Nb<sub>2</sub>Ti<sub>2</sub>CN<sub>3</sub> (Pm) (on the lattice of Nb2W2CN3) was studied in r2SCAN meta-GGA, where its net magnetic moment μ equals 0.26 μB per atom.

VRh (Pm-3m) was studied in vdW-DF-cx+SOC, where its net magnetic moment μ equals 0.81 μB per atom.

Within r2SCAN meta-GGA, SrMo2O4 (I41/amd) is found to have a net magnetic moment μ of 0.00 μB per atom.

Within r²SCAN+rVV10, CdI2-type VI2 (P-3m1) (-1.5% uniaxial strain along [1-100]) is found to have a net magnetic moment μ of 1.00 μB per atom.

L12 CrPd<sub>3</sub> (+6.75% shear strain between [110] and [001]) was studied in HSEsol (remark: not the ground state), where its net magnetic moment μ equals 0.83 μB per atom.

Ta10CoIr (C2/m) was studied in LDA+SOC, where its net magnetic moment μ equals 0.03 μB per atom.

Within r2SCAN meta-GGA, Rb<sub>2</sub>CrBr<sub>4</sub> (I4/mmm) (on the lattice of Rb2CrCl4) is found to have a net magnetic moment μ of 0.57 μB per atom.

Mg<sub>3</sub>NiO<sub>4</sub> (Pm-3m) (+3% uniaxial strain along [110]) was studied in r2SCAN meta-GGA, where its net magnetic moment μ equals 0.00 μB per atom.

TiAu<sub>5</sub> (Cmmm) was studied in PBEsol+SOC, where its net magnetic moment μ equals 0.10 μB per atom.

manganese aluminum (Pm-3m) (+1.6% biaxial strain in the (110) plane, other dimensions held) was studied in optPBE-vdW, where its net magnetic moment μ equals 0.94 μB per atom.

Ba<sub>4</sub>FeCoO<sub>6</sub> (C2/m) was studied in HISS, where its net magnetic moment μ equals 0.42 μB per atom.

Within DFT (PBEsol), MgTi2Pt2 (Immm) is found to have a net magnetic moment μ of 0.16 μB per atom.

Co6SiGe2 (P-62m) was studied in optB88-vdW, where its net magnetic moment μ equals 0.58 μB per atom.

Within DD-PBE0, LiFeF<sub>6</sub> (P312) (on the lattice of LiRuF6) is found to have a net magnetic moment μ of 0.38 μB per atom.

Within r2SCAN meta-GGA, FeGa2Se4 (I-4) is found to have a net magnetic moment μ of 0.57 μB per atom.

Within optB86b-vdW, ScNiF<sub>6</sub> (R-3) is found to have a net magnetic moment μ of 0.12 μB per atom.

Co<sub>4</sub>PtNi (P6/mmm) (at 9 GPa) was studied in r2SCAN meta-GGA, where its net magnetic moment μ equals 1.50 μB per atom.

Y<sub>2</sub>Co<sub>2</sub>Cu (Immm) was studied in DFT (PBEsol), where its net magnetic moment μ equals 0.07 μB per atom.

Mg<sub>3</sub>VO<sub>4</sub> (P2/c) (-3.6% biaxial strain in the (100) plane, other dimensions held) was studied in DFT (PBEsol), where its net magnetic moment μ equals 0.00 μB per atom.

nickel phosphorus triselenide (C2/m) (+3.6% biaxial strain in the (001) plane, other dimensions held) was studied in HSE06 hybrid DFT (remark: not the ground state), where its net magnetic moment μ equals 0.40 μB per atom.

Sr<sub>2</sub>NiO<sub>2</sub>F<sub>2</sub> (I4/mmm) was studied in HSE06 hybrid DFT, where its net magnetic moment μ equals 0.00 μB per atom.

Within DFT-LDA, YCo<sub>2</sub>Ag (P4/mmm) (on the lattice of ScCo2Ag) is found to have a net magnetic moment μ of 0.38 μB per atom.

NiPtAu2 (P2/m) was studied in DFT-LDA, where its net magnetic moment μ equals 0.10 μB per atom.

Within r2SCAN meta-GGA, Co7Al (Fm-3m) (+1.5% uniaxial strain along [001], other dimensions held) is found to have a net magnetic moment μ of 1.47 μB per atom.

Within DFT (PBEsol), TmAgSe<sub>2</sub> (P-42<sub>1</sub>m) is found to have a net magnetic moment μ of 0.47 μB per atom.

Pd2Ni (I4/mmm) was studied in r2SCAN meta-GGA, where its net magnetic moment μ equals 0.55 μB per atom.

Within AM05, CeNiGe<sub>3</sub> (Fmm2) is found to have a net magnetic moment μ of 0.13 μB per atom.

Within DFT (PBEsol), MgNbCuNi (F-43m) (on the lattice of MgNbIrNi) is found to have a net magnetic moment μ of 0.00 μB per atom.

Within DFT (PBEsol), Mn<sub>2</sub>CoGe (F-43m) (-1% biaxial strain in the (001) plane) is found to have a net magnetic moment μ of 0.75 μB per atom. Experiment gives unstrained Mn2CoGe (F-43m) a saturation moment per atom of 0.7475 μB (polycrystal, 5 K, SQUID).

TiWS<sub>2</sub>Te<sub>2</sub> (P-6m2) (+2% uniaxial strain along [11-20], other dimensions held) was studied in HSE06 hybrid DFT (remark: doubtful: the cells may be in different spin or electronic states, so their differences needn't come from the stated change), where its net magnetic moment μ equals 0.00 μB per atom.

Within TM, TiNb<sub>2</sub>Au<sub>9</sub> (P-3m1) (remark: doubtful: a missing or small moment may come from starting with too little spin, or none) is found to have a net magnetic moment μ of 0.00 μB per atom.

Within HSE06+D3(BJ), HfVSe2Te2 (P2/m) (on the lattice of HfZrSe2Te2) is found to have a net magnetic moment μ of 0.23 μB per atom.